DFT results

Compound; Symmetry; Case; Functional; Remark; Result; expt.
Gd2Tl; P63/mmc, no. 194; -; DFT-PBEsol; -; "lattice constant a 5.367 Å; c-axis length 6.662 Å; ρ 10.37 g/cm^3; average nearest-neighbour interatomic distance 3.176 Å; separation of the closest pair of atoms 3.099 Å"; a = 5.399, c = 6.735 Å (diffraction)
NiSi; Pmmn, no. 59; Ga_{Si}, sublattice concentration 1/16; DFT-r2SCAN; -; "lattice constant a 2.975 Å; lattice constant b 3.274 Å; c-axis length 4.680 Å; mean distance between the dopant and its 6 nearest neighbours 2.424 Å; ΔV_atom/V_atom 0.776 %"; -
GaNTi2 MAX phase; -; C_{N}, 25% C-doped; DFT-r2SCAN; -; "lattice constant a 3.018 Å; c-axis length 13.26 Å; mean distance between the dopant and its 6 nearest neighbours 2.091 Å; ΔV_atom/V_atom 1.460 %"; -
Hg3MgTe6Zn2; P3m1, no. 156; In_{Hg} (site 1 of 3), sublattice concentration 1/9; DFT-r2SCAN; -; "lattice constant a 4.554 Å; c-axis length 22.18 Å; mean distance between the dopant and its 4 nearest neighbours 2.848 Å; ΔV_atom/V_atom 1.087 %"; -
BiNb2Pd9; P4/mmm, no. 123; Ta_{Nb}, sublattice concentration 1/4; DFT-r2SCAN; -; "lattice constant a 3.975 Å; c-axis length 12.20 Å; mean distance between the dopant and its 12 nearest neighbours 2.771 Å; ΔV_atom/V_atom 0.011 %"; -
Al4AuCaGe2; R-3m, no. 166; -; DFT-r2SCAN; -; "lattice constant a 4.183 Å; c-axis length 32.10 Å"; -
AuBa2Ca; P4mm, no. 99; La_{Ba} (9-fold site), sublattice concentration 1/16; DFT-r2SCAN; -; "lattice constant a 3.915 Å; c-axis length 10.70 Å; mean distance between the dopant and its 9 nearest neighbours 3.512 Å; ΔV_atom/V_atom -1.316 %"; -
InScSe2; R-3m, no. 166; -; DFT-HSE06; -; "lattice constant a 3.924 Å; c-axis length 23.06 Å; ρ 5.146 g/cm^3; average nearest-neighbour interatomic distance 2.856 Å; separation of the closest pair of atoms 2.725 Å"; -
Au5Cu7; C2/m; -; DFT-r2SCAN; -; "lattice constant a 11.57 Å; lattice constant b 3.779 Å; c-axis length 8.625 Å"; -
GeO5SnSr; C2/c, no. 15; -; DFT-PBEsol; -; "lattice constant a 6.912 Å; lattice constant b 9.323 Å; c-axis length 7.313 Å"; -
La4Pd3Pt; Pmm2, no. 25; -; DFT-r2SCAN; -; "lattice constant a 3.979 Å; lattice constant b 4.601 Å; c-axis length 11.15 Å; ρ 8.702 g/cm^3; average nearest-neighbour interatomic distance 3.047 Å; average nearest-neighbor distance around Pd (CN = 9) 3.098 Å"; -
SbTe; P-3m1, no. 164; Cr_{Sb} (site 3 of 3), sublattice concentration 1/18; r2SCAN+D3(BJ); -; "lattice constant a 4.274 Å; c-axis length 23.71 Å; mean distance between the dopant and its 3 nearest neighbours 2.827 Å; ΔV_atom/V_atom -2.376 %"; -
D024 TiPt3; P63/mmc; Ge substituting for Ti (site 2 of 2), 1 in 12; DFT-r2SCAN; -; "lattice constant a 5.552 Å; c-axis length 9.045 Å; mean distance between the dopant and its 12 nearest neighbours 2.801 Å; ΔV_atom/V_atom 0.104 %"; -
CrIrSiV; F-43m, no. 216; -; DFT-PBEsol; -; "lattice constant a 5.827 Å; ρ 10.85 g/cm^3; average nearest-neighbour interatomic distance 2.523 Å; separation of the closest pair of atoms 2.523 Å"; -
MgCd4Zn2Te7; Imm2; Al substituting for Zn (site 1 of 2), 1 in 4; DFT-r2SCAN; -; "lattice constant a 4.566 Å; lattice constant b 4.571 Å; c-axis length 44.89 Å; mean distance between the dopant and its 4 nearest neighbours 2.701 Å; ΔV_atom/V_atom 1.273 %"; -
HfSe8Ta2Ti; Cm, no. 8; -; r2SCAN+D3(BJ); -; "lattice constant a 13.85 Å; lattice constant b 3.558 Å; c-axis length 12.37 Å; ρ 7.433 g/cm^3; average nearest-neighbour interatomic distance 2.581 Å; conventional-cell β 116.5 °"; -
Ag2Al9Ca3; C2/m, no. 12; Sn_{Al} (8-fold site), sublattice concentration 1/18; DFT-r2SCAN; -; "lattice constant a 13.59 Å; lattice constant b 10.02 Å; c-axis length 4.437 Å; mean distance between the dopant and its 8 nearest neighbours 2.995 Å; ΔV_atom/V_atom 1.970 %"; -
D022 Al3V; -; La_{V}, sublattice concentration 1/9; DFT-PBEsol; -; "lattice constant a 3.796 Å; c-axis length 8.409 Å; mean distance between the dopant and its 12 nearest neighbours 2.900 Å; ΔV_atom/V_atom 5.121 %"; -
CoGeSm; -; (100)-oriented film, ca. 11 Å thick; DFT-PBEsol; -; "lattice constant a 4.316 Å; lattice constant b 6.556 Å; average nearest-neighbour interatomic distance 2.471 Å; vertical height h between the lowest and highest atoms 10.04 Å"; -
CsKSe5; Cm; -; DFT-PBEsol; -; "lattice constant a 10.88 Å; lattice constant b 8.572 Å; c-axis length 5.155 Å"; -
MnPt2Cu6; C2/m; -; DFT-PBEsol; not the ground state; "lattice constant a 11.06 Å; lattice constant b 3.624 Å; c-axis length 5.868 Å; ρ 12.29 g/cm^3; average nearest-neighbour interatomic distance 2.531 Å; conventional-cell β 108.2 °"; -
φ-AgIn2; I4/mcm; Pd substituting for In, 1 in 16; DFT-r2SCAN; -; "lattice constant a 6.848 Å; c-axis length 5.680 Å; ΔV_atom/V_atom -1.015 %"; -
bcc Au; -; Zn_{Au}, sublattice concentration 1/54; DFT-r2SCAN; -; "lattice constant a 3.272 Å; mean distance between the dopant and its 8 nearest neighbours 2.734 Å; ΔV_atom/V_atom -0.476 %"; -
B2Cu2S3Se; C2, no. 5; Pd_{Cu}, sublattice concentration 1/8; DFT-r2SCAN; -; "lattice constant a 10.39 Å; lattice constant b 5.040 Å; c-axis length 5.186 Å; mean distance between the dopant and its 4 nearest neighbours 2.377 Å; ΔV_atom/V_atom 0.983 %"; -